Computed values

hexagonal dipalladium silicide by optB88-vdW -> volume 14.5 Å³ per atom; vs expt.: volume = 13.94 Å³/atom (diffraction)
Rh2VSn [I4/mmm] by r2SCAN (remark: in its own antiferromagnetic order) -> net magnetization 0.00 μB per atom